VCr2 (I4/mmm) | MS2 | theoretical E$_{gap}$: 0.0 eV
vanadium zinc indium nitride V$_{4}$ZnInN$_{2}$ (P$\bar{6}$m2, No. 187) | r²SCAN | room-temperature resistivity: 41 micro-ohm cm
B2 HfNi | r²SCAN | volumetric mass density: 12.47 g/cc | average nearest-neighbor distance: 2.737 Å | a-axis lattice constant: 3.161 Å | mean distance d$_{avg}$ of the 8 nearest atoms from the Hf site: 2.737 Å
Sc3As2S (P-3m1) | rSCAN (remark: doubtful: it includes the strain energy of another functional's geometry) | heat of formation: -1.8 eV atom⁻¹
Cd2HgZnS4 (Pmm2) | optB88-vdW | CBM effective mass: 0.08 m0
scandium indium telluride ScInTe$_{2}$ (P6$_{3}$/mmc, No. 194) | MACE-MPA-0 (machine-learned potential) | minimum optical phonon frequency ω$_{min}$ at the Γ point (imaginary modes negative): 31.62 cm-1
Ni7Ge (Fm-3m), +3.6% biaxial strain in the (001) plane | optB88-vdW | net magnetic moment μ: 0.3 Bohr magnetons per atom
calcium palladium oxide CaPdO$_{3}$ (Cmcm, No. 63) | PBEsol | heat of formation: -1.6 eV atom⁻¹
rutile CrO2 (P42/mnm) | r2SCAN+SOC (remark: not the ground state) | net magnetic moment μ: 0.0 Bohr magnetons per atom [observed: saturation moment per atom = 0.69 μB (0 K)]
InGa$_{4}$P$_{2}$As$_{3}$ (R3m, No. 160), -1.2% biaxial strain in the (0001) plane | HSE06 | a-axis lattice constant: 3.969 Å | unit cell dimension c: 49.55 Å | volumetric mass density: 5.013 g/cc | average nearest-neighbor distance: 2.412 Å | shortest As–neighbor distance in the first coordination shell: 2.441 Å | longest As bond length in the first coordination shell: 2.633 Å
B$_{5}$N$_{2}$PAs$_{2}$ (Cm, No. 8) | PBEsol | mean atomic volume: 10 Å^3/atom
ScAuO2 (P63/mmc) | MS0 | mean atomic volume: 14 Å^3/atom
GaAl$_{3}$N$_{3}$P (Cm, No. 8) | PBEsol (remark: without LO-TO splitting) | top zone-centre optical mode: 638 cm-1
orthorhombic MoB, +0.5% biaxial strain in the (010) plane | PET-OMat-S (machine-learned potential) | mean atomic volume: 10 Å^3/atom [observed: unstrained MoB (I41/amd): volume = 10.23 Å³/atom (diffraction)]
2H-TaSe$_{2}$, -0.8% uniaxial strain along [1-100] | r2SCAN+D3(BJ) | a-axis lattice constant: 3.429 Å | unit cell dimension c: 12.98 Å | volumetric mass density: 8.467 g/cc | average nearest-neighbor distance: 2.584 Å | shortest Se–neighbor distance in the first coordination shell: 2.584 Å | longest Se bond length in the first coordination shell: 2.592 Å [observed: unstrained TaSe2 (2H, P63/mmc): density = 8.669 g/cm³; unstrained TaSe2 (P63/mmc): a = 3.437, c = 12.8 Å (powder XRD)]
Mn-Al compound Mn$_{5}$Al (P4/mmm, No. 123) | PBEsol | mean atomic volume: 11 Å^3/atom
yttrium titanium phosphide YTiP$_{2}$ (R$\bar{3}$m, No. 166) | PET-MAD-S 1.6 (machine-learned potential) (remark: without LO-TO splitting) | top zone-centre optical mode: 332 cm-1
GaAlS$_{2}$Se (Cm, No. 8) | rVV10 | heat of formation: -0.9 eV atom⁻¹
spinel MgV2O4 (Fd-3m), +1% biaxial strain in the (001) plane | PBEsol (remark: not the ground state) | net magnetic moment μ: 0.5 Bohr magnetons per atom
Ti-Mn-Rh-Pb compound TiMnRhPb (F$\bar{4}$3m, No. 216) | PBEsol | compression modulus: 189 GPa
Hf$_{2}$SiS$_{6}$ (P$\bar{3}$1m, No. 162) | r2SCAN+rVV10 | heat of formation: -1.4 eV atom⁻¹
SrPb2SnTe4 (P4/mmm) | r²SCAN | minimum optical phonon frequency ω$_{min}$ at the Γ point (imaginary modes negative): -50.13 cm-1
V-Ir compound VIr$_{3}$ (Pmmn, No. 59) | vdW-DF3-opt2 | theoretical E$_{gap}$: 0.0 eV
ScAlPAs (R3m), -1% biaxial strain in the (11-20) plane | PET-MAD-S 1.6 (machine-learned potential) | mean atomic volume: 24 Å^3/atom
SnGe3Si6 (Imm2) | HSE06 | theoretical direct band gap: 0.640 eV | hole effective mass m$_{h}$* harmonically averaged over directions: 0.181 m0
Al$_{2}$BiSbTe$_{4}$ (P2/m, No. 10), at 2 GPa | TM | mean atomic volume: 26 Å^3/atom
lead zinc tin sulfide Pb$_{3}$ZnSn$_{2}$S$_{6}$ (C2/m, No. 12) | r²SCAN | CBM effective mass: 0.17 m0
strontium magnesium zinc fluoride SrMgZn$_{2}$F$_{8}$ (Cmmm, No. 65), +1.6% biaxial strain in the (001) plane | PBEsol | mean atomic volume: 13 Å^3/atom
K2Ca2IBr5 (P1) | PBEsol | transverse elastic wave velocity in the polycrystal: 1.290 km s⁻¹ | Debye temperature from elastic wave velocities: 130.2 K
Ti3TaAl4 (C2) | BEEF-vdW | heat of formation: -0.3 eV atom⁻¹
manganese palladium platinum oxide MnPd$_{2}$PtO$_{6}$ (Cmmm, No. 65) | HSE06 | mean atomic volume: 11 Å^3/atom
scheelite-type CaMoO$_{4}$ (I4$_{1}$/a, No. 88), +2% biaxial strain in the (001) plane | optB86b-vdW+U | ΔE vs. the undeformed cell: 4.856 meV per atom | average in-plane stress (σ$_{xx}$ + σ$_{yy}$)/2 (tensile > 0): 3.103 GPa